Simulation summary

Calculations on C5H14Cl2N2O3Pt (P-1) with r2SCAN+rVV10 yield a formation enthalpy of -0.4 eV/atom.

Calculations on Ir3Nd5 (P4/ncc, no. 130) with r2SCAN yield a formation enthalpy of -0.7 eV/atom. In experiments on Ir3Nd5 (P4/ncc), the formation enthalpy is -478 kJ/mol (give or take 0.028, by direct synthesis calorimetry).

Calculations on Cu3F10K4 (I4/mmm, no. 139) with r2SCAN+U yield a formation enthalpy of -2.5 eV/atom.

With r2SCAN, we obtain for CuRhS2 (R-3m) a formation enthalpy of -0.5 eV/atom.

Calculations on Fe4InY4 (C2/m, no. 12) with r2SCAN yield a formation enthalpy of 0.0 eV/atom.

With r2SCAN, we obtain for Ga7IrLa2 (P-4m2, no. 115) a formation enthalpy of -0.6 eV/atom.

Calculations on Na3Li3Cr2F12 (Ia-3d) with r2SCAN+U yield a formation enthalpy of -3.1 eV/atom.

With r2SCAN, we obtain for Au2MgScZn2 (P-3m1, no. 164) a formation enthalpy of -0.5 eV/atom.

Calculations on AgLa2NRu (P4/mmm, no. 123) with r2SCAN yield a formation enthalpy of -0.7 eV/atom.

With r2SCAN, we obtain for IrO6TeZn (P-31c, no. 163) a formation enthalpy of -1.1 eV/atom.

With r2SCAN+rVV10, we obtain for Al5CuTe8 (P-42m, no. 111) a formation enthalpy of -0.5 eV/atom.

Calculations on Cs2S6UY2 (C2/m, no. 12) with r2SCAN+rVV10 yield a formation enthalpy of -2.1 eV/atom.